PET-OMat-S (machine-learned potential) gives ordered In₀.₂₅Al₀.₇₅N [P3m1] a heat of formation of -1.00 eV atom⁻¹.
As measured, LiNbO3 (rhombohedral, R3c) has a formation enthalpy of -1342 kJ/mol (powder, 298 K, oxide melt solution calorimetry with thermochemical cycle). DFT-PBEsol gives ilmenite-type LiNbO₃ a heat of formation of -2.65 eV atom⁻¹.
LAK predicts that Te₃Se₅ [Pm-3m] has a heat of formation of 0.34 eV atom⁻¹.
DFT-PBE predicts that ScTaO₄ [Cmc2₁] has a heat of formation of -3.08 eV atom⁻¹.